First-principles data

WZ aluminium arsenide by DFT (PBEsol) (remark: doubtful: it includes the strain energy of another functional's geometry) → formation energy -0.4 eV/atom [experimental value: AlAs (F-43m): formation enthalpy -27.8 kcal/mol (298 K)]
rubidium aluminum hafnium oxide RbAlHf<sub>2</sub>O<sub>6</sub> (No. 123) by DFT (PBE) → formation energy -2.9 eV/atom
dibismuth tritelluride (No. 166) by DFT (LDA) (remark: doubtful: it includes the strain energy of another functional's geometry) → formation energy -0.2 eV/atom [experimental value: formation enthalpy -77.4 kJ/mol (298 K)]
MoSeTe (No. 160), 2D slab, 1L nanosheet by DFT (LDA) (remark: doubtful: it includes the strain energy of another functional's geometry) → formation energy -0.4 eV/atom
ordered Si<sub>0.5</sub>Sn<sub>0.5</sub> (No. 8) by DFT (PBEsol) → formation energy 0.1 eV/atom
hexagonal zinc metatitanate by WC (remark: doubtful: it includes the strain energy of another functional's geometry) → formation energy -2.6 eV/atom [experimental value: formation enthalpy -309.1 kcal/mol (298 K)]
ordered Ta<sub>1.5</sub>Nb<sub>0.5</sub>O<sub>5</sub> (No. 1) by DFT (r2SCAN) (remark: doubtful: it includes the strain energy of another functional's geometry) → formation energy -3.0 eV/atom
europium digermanide (No. 191) by MACE-MPA-0 (machine-learned potential) → formation energy -0.5 eV/atom
α-bismuth sesquioxide (No. 14) by DFT (r2SCAN) → formation energy -1.3 eV/atom [experimental value: formation enthalpy -577 kJ/mol (298 K)]
B2 RuZr (Pm-3m) by DFT (PBE) (remark: doubtful: it includes the strain energy of another functional's geometry) → formation energy -0.6 eV/atom [experimental value: formation enthalpy -137 kJ/mol (calorimetry)]
palladium platinum germanide Pd<sub>4</sub>Pt<sub>2</sub>Ge<sub>3</sub> (No. 38) by DFT (r2SCAN) → formation energy -0.5 eV/atom
high quartz (silicon(IV) oxide) by DFT (LDA) → formation energy -3.1 eV/atom [experimental value: SiO2 (crII): formation enthalpy -910.7 kJ/mol, or -3.1463 eV/atom (298.15 K)]
Ge2SeTe (Pmc21), sheet, 1 layer by optB88-vdW (remark: doubtful: it includes the strain energy of another functional's geometry) → formation energy 0.0 eV/atom
Y<sub>3</sub>Se<sub>2</sub>S (No. 71) by DFT (PBE) (remark: doubtful: it includes the strain energy of another functional's geometry) → formation energy -1.9 eV/atom
silver subfluoride (Ag<sub>2</sub>F) by DFT (r2SCAN) → formation energy -0.9 eV/atom [experimental value: formation enthalpy -211 kJ/mol (298.15 K)]
Mg2CdZn3S3Se3 (P31m) by r2SCAN+rVV10 → formation energy -1.1 eV/atom
ordered In<sub>0.75</sub>Ga<sub>0.25</sub>Sb (No. 8) by PET-MAD-S 1.6 (machine-learned potential) → formation energy -0.2 eV/atom
Sc<sub>4</sub>CN<sub>3</sub> (No. 221) by r2SCAN+D3(BJ) → formation energy -1.8 eV/atom
Li<sub>4</sub>Zn<sub>4</sub>AsP<sub>3</sub> (No. 215) by PET-OMat-S (machine-learned potential) → formation energy -0.6 eV/atom
NiAs-type chromium(II) telluride by DFT (PBE) (remark: doubtful: it includes the strain energy of another functional's geometry) → formation energy -0.1 eV/atom
NbMoSn<sub>2</sub>S<sub>5</sub>Se<sub>3</sub> (No. 8) by rev-vdW-DF2 → formation energy -0.6 eV/atom
titanium tantalum niobium oxide TiTa<sub>2</sub>NbO<sub>8</sub> (No. 12) by DFT (r2SCAN) → formation energy -2.9 eV/atom
Si<sub>2</sub>Ge<sub>3</sub>C<sub>3</sub> (No. 160) by DFT (PBE) → formation energy 0.5 eV/atom
intermetallic Co<sub>2</sub>PtNiAl<sub>4</sub> (No. 123) by DFT (PBEsol) → formation energy -0.7 eV/atom